L10 platinum manganese was studied in PBEsol, where its volume equals 14 Å³ per atom. As measured, it has a volume of 13.79 Å³/atom (diffraction).
CsAg2I3 (space group Immm) was studied in M06-SX, where its volume equals 39 Å³ per atom. Experiment gives CsAg2I3 (Pnma) a volume of 39.52 Å³/atom (diffraction).
Within GFN1-xTB (tight binding), In5P2As2Sb (space group Cm) (-0.8% uniaxial strain along [100]) is found to have a volume of 28 Å³ per atom.
CeNI (space group P4/nmm) was studied in r²SCAN+rVV10, where its volume equals 24 Å³ per atom.
thortveitite-type scandium pyrogermanate was studied in HSE06, where its volume equals 12 Å³ per atom.
Within PET-OMAD-S+D3(BJ) (machine-learned potential), AlGa3P2Sb2 (space group C2) is found to have a volume of 23 Å³ per atom.
YOs2Si2 (space group I4/mmm) was studied in PBEsol, where its volume equals 16 Å³ per atom.
Within PET-MAD-S 1.6 (machine-learned potential), Zr4Ru (space group I4/m) is found to have a volume of 21 Å³ per atom.
AlHfIr2 (space group Fm-3m) was studied in PET-OMAD-S (machine-learned potential), where its volume equals 15 Å³ per atom.
Within PBEsol, BSi2As (space group I-42d) (+0.5% biaxial strain in the (100) plane) is found to have a volume of 16 Å³ per atom.
RuRh2Ga3 (space group P4/mmm) was studied in rSCAN, where its volume equals 14 Å³ per atom.
Within PET-OMAD-S (machine-learned potential), Hg3SeTe2 (space group I-4m2) (-2.25% uniaxial strain along [100]) is found to have a volume of 32 Å³ per atom.